1. Sc$_{2}$CaS$_{4}$ (space group Fd$\bar{3}$m): PET-OMAD-S+D3(BJ) (machine-learned potential) volume 22.5 Å³/atom [experiment: Sc2CaS4 (Pnma): volume 20.63 Å³/atom (diffraction)]
2. Ta$_{2}$NbAl$_{6}$ (space group C222): MACE-MPA-0 (machine-learned potential) formation energy -0.19 eV/atom